Mg2CdTeSe2 (Cmc21, No. 36); Boltzmann equation in r2SCAN+rVV10; proportion of κ_L due to wave-like phonon tunnelling at room temperature (Boltzmann equation, r2SCAN) 2.00 %; r2SCAN Boltzmann-transport lattice thermal conductivity anisotropy (highest/lowest direction) at room temperature 1.29; r2SCAN BTE phonon thermal conductivity κ_ph in the direction of poorest heat conduction at room temperature 3.89 W/m·K; ⟨Γ/ω⟩ (phonon BTE, r2SCAN, 300 K) 1.20 %; BTE-calculated mean phonon thermal conductivity κ_ph at room temperature using the r²SCAN functional 4.40 W/m·K
hexagonal BaCoO3; r²SCAN; mass per unit volume 6.22 g/cm3; energy above the lowest-energy combination of other phases -61 meV per atom; energy of cohesion 5.11 eV atom⁻¹; density of states at the Fermi level 0.50 per eV per atom [experiment: density 6.1 g/cm³ (BaNiO3 type)]
Ca3Ni4Si4 (101) (Immm, No. 71), spin-paired calculation; r²SCAN; E_surf 1.20 J/m2
Ba2(O2)F2 (C2/m, No. 12); r²SCAN; V/N 18.0 A^3/atom
orthorhombic InS; evGW0; computed E_gap 2.03 eV [experiment: band gap 1.9 eV (single crystal, 300 K, optical measurements)]
Tb4PtGa12 (Im-3m, No. 229); r²SCAN; V/N 18.5 A^3/atom
Nb3Ga2 (P4/mbm), (100) surface; r²SCAN; vacuum work function 3.96 eV
Ga2AlN3 (Imm2, No. 44); r2SCANh; computed E_gap 3.74 eV [experiment: Ga2AlN3 (alloy, P63mc): band gap 4.09 eV (film, photoluminescence peak)]
CdAsP (C2); r2SCAN+rVV10; shear modulus of elasticity 25 GPa; E 65 GPa
orthorhombic TmCoO3; the Bethe-Salpeter equation (on r2SCAN's bands); Bethe-Salpeter binding energy E_b of the first singlet exciton 0.662 eV; ΔE_ST 510.6 meV; energy difference ΔE between the first non-dark singlet state and the lowest singlet state 587 meV
Sr3LaNb3O12 (0001) (R3, No. 146); r2SCAN+rVV10; E_surf 0.95 J/m2
Mn4Sb2O9 (P-3c1); r²SCAN; maximum magnetic moment on an individual atom 4.14 μ_B; magnetisation μ_0M 0.00 T; E(lowest non-FM order) − E(FM) -55 meV per magnetic atom
BaCa2Si3O9 (P-1, No. 2); r2SCAN+rVV10; magnetic moment 0.00 μ_B/atom
Ti5BSb3 (P63/mcm, No. 193); r²SCAN; root-mean-square band velocity at E_F 2.93 10⁵ m/s; Drude plasma frequency for E ∥ a 2.09 eV; b-axis plasma frequency 2.09 eV; c-axis plasma frequency 2.32 eV
SrGd2O4 (Pnma, No. 62); r2SCAN, with HSE06's ε∞; maximum zone-center phonon frequency with LO-TO splitting 612 cm⁻¹; static birefringence Δn(0) 0.92
Li3Ta12O31 (Pm, No. 6); r²SCAN; absolute reflectance anisotropy between polarizations at 633 nm 1 points; mean imaginary relative permittivity ε″ due to interband transitions in the 800–2500 nm range 0.0; ⟨σ_abs⟩/V over the 700–1350 nm band for a small sphere in H₂O 0.308 μm² per μm³; ⟨σ_abs⟩/V over the 400–700 nm band for a small sphere in H₂O 0.2 μm² per μm³